Computed values

Within r²SCAN, orthorhombic O₄VW (space group No. 44) (remark: doubtful) is found to have an average volume per atom of 18 Å3/atom.
Within r²SCAN, tetragonal AlTi₄ (space group No. 87) is found to have an average volume per atom of 17 Å3/atom.
Within PET-OMAD-S (machine-learned potential), TaAu5 (space group C2/m) (at 9 GPa) is found to have an average volume per atom of 16 Å3/atom.
orthorhombic AsBInP (space group No. 25) was studied in LDA, where its average volume per atom equals 18 Å3/atom.
trigonal LuPd₂Sb₂Zr (space group No. 164) was studied in r²SCAN, where its average volume per atom equals 21 Å3/atom.
Sr2AgMg (space group Amm2) was studied in SevenNet-l3i5 (machine-learned potential), where its average volume per atom equals 35 Å3/atom.
trigonal Ag₂CuPt₃ (space group No. 164) (+1% uniaxial strain along [11-20]) was studied in r²SCAN, where its average volume per atom equals 15 Å3/atom.
orthorhombic Co₄Ni (space group No. 71) was studied in r²SCAN, where its average volume per atom equals 11 Å3/atom.
Within r²SCAN, tetragonal AgAuZr₂ (space group No. 123) is found to have an average volume per atom of 20 Å3/atom.
Within HSE06, orthorhombic AlAsBN (space group No. 25) is found to have an average volume per atom of 12 Å3/atom.
Within LDA, monoclinic C₃GaNSi₃ (space group No. 6) is found to have an average volume per atom of 10 Å3/atom.
SrScIr4 (space group F-43m) was studied in GGA-PBEsol, where its average volume per atom equals 17 Å3/atom.
monoclinic BiCs₂S₃SeY (space group No. 6) was studied in r²SCAN, where its average volume per atom equals 31 Å3/atom.
triclinic AlH₂I₅ (space group No. 1) was studied in LDA, where its average volume per atom equals 31 Å3/atom.
In the lab, AsB (F-43m) shows a volume of 13.63 Å³/atom (diffraction). hexagonal AsB (space group No. 194) was studied in GGA-PBEsol, where its average volume per atom equals 12 Å3/atom.
Within r²SCAN, monoclinic C₃Ca₂N₆Zn (space group No. 12) (at 16 GPa) is found to have an average volume per atom of 11 Å3/atom.
rhombohedral CrV₄ (space group No. 166) was studied in HSE06, where its average volume per atom equals 13 Å3/atom.
Within PET-MAD-S 1.6 (machine-learned potential), tetragonal ordered KMgP₀.₅Sb₀.₅ (space group No. 99) is found to have an average volume per atom of 28 Å3/atom.
Within r²SCAN, cubic H₆NaOsSc (space group No. 216) is found to have an average volume per atom of 9 Å3/atom.
Experimentally, GaN (P63mc) has a volume of 11.52 Å³/atom (diffraction). Within GGA-PBEsol, GaN (space group P42/mnm) is found to have an average volume per atom of 12 Å3/atom.
When VZn3 (Pm-3m) is measured, the volume is 14.24 Å³/atom (diffraction). VZn3 (space group Pm-3m) was studied in GGA-PBEsol, where its average volume per atom equals 13 Å3/atom.
α-N (space group No. 205) was studied in LDA, where its average volume per atom equals 17 Å3/atom.
rhombohedral BiLu₂O₆Sb (space group No. 146) (-0.5% biaxial strain in the (0001) plane) was studied in r²SCAN, where its average volume per atom equals 17 Å3/atom.
CdHgS2 (space group P-4m2) was studied in AM05, where its average volume per atom equals 26 Å3/atom.